DFT results

Cu₂NiWS₆ (P2₁)
functional: r2SCAN+rVV10
mass density: 5.39 g/cm3
E_hull (compound itself excluded from the hull): 85 meV/atom
cohesion energy: 4.45 eV atom⁻¹
density of states at the Fermi energy: 0.39 per eV per atom

anatase (TiO₂)
functional: r2SCAN+rVV10
V/N: 11.3 Å³/atom
measured: volume 11.17 Å³/atom (diffraction)